[DFT-r2SCAN] Rh5Ir6Zn in Immm: 450 nm reflectance = 75 %, 550 nm reflectance = 78 %, 633 nm reflectance = 79 %, 650 nm reflectance = 79 %
[DFT-r2SCAN] Sc8Ga2Sn in C2/m: atomic volume = 21.9 Å³ per atom
[DFT-r2SCAN] Li4Cu3AcF12 in Im-3: formation enthalpy = -2.84 eV/atom
[r2SCAN shifted to the HSE06 gap] BaCo₂S₃ in Cmcm, orthorhombic: long-wavelength refractive index = 2.55, electronic contribution to the dielectric constant = 6.51, refractive index at 589 nm = 2.91, optical birefringence (λ → ∞) = 0.360, refractive-index anisotropy at 589 nm = 0.575, direct-transition absorption onset at α = 1 × 10⁴ cm⁻¹ = 2.44 eV
[DFT-r2SCAN] Ca₂MgAu₂ in P4/mbm, tetragonal: average partial charge on calcium by Bader partitioning = 1.38 e, average partial charge on magnesium by Bader partitioning = 0.97 e, average partial charge on gold by Bader partitioning = -1.87 e
[r2SCAN+U] NaNpO₃ in Cc, monoclinic: magnetic moment at the Np site = 1.76 Bohr magnetons
[r2SCAN with spin–orbit coupling] cubic PbHfO₃: band gap Eg including spin-orbit coupling (r2SCAN) = 2.51 eV [experiment: PbHfO3 (perovskite, Pbam): band gap = 3.4 eV (optical measurement)]
[r2SCAN+rVV10] Ra₂BiI in R3̄m, rhombohedral: n(Bi 6s) per atom summed over filled states = 1.8, occupied Bi 6s band centre relative to the VBM = -8.84 eV, n(Bi 6p) per atom summed over filled states = 5.0, occupied Bi 6p band centre relative to the VBM = -0.41 eV, n(I 5p) per atom summed over filled states = 5.8, occupied I 5p band centre relative to the VBM = -3.78 eV
[DFT-r2SCAN] NbW8 in I4/mmm: ε″ (interband, 3 eV) = 20, ε″ (interband, 5 eV) = 21
[r2SCAN+U] TlNiRu₂O₈ in C2/m, monoclinic: Js = 0.063 T, spin polarisation at the Fermi level = 100 %
[DFT-r2SCAN] AgScP2O7 in P21/c: electron DOS effective mass = 0.64 m_0, Nc at 300 K = 1.3e+19 per cm³, energy offset of the second conduction band from the first = 0.63 eV, effective hole mass = 28 m_0, hole density-of-states effective mass = 22 m_0, effective valence band density of states (300 K) = 2.5e+21 per cm³
[DFT-r2SCAN] Ca₂RhPtZn in Imm2, orthorhombic: formation enthalpy = -0.74 eV/atom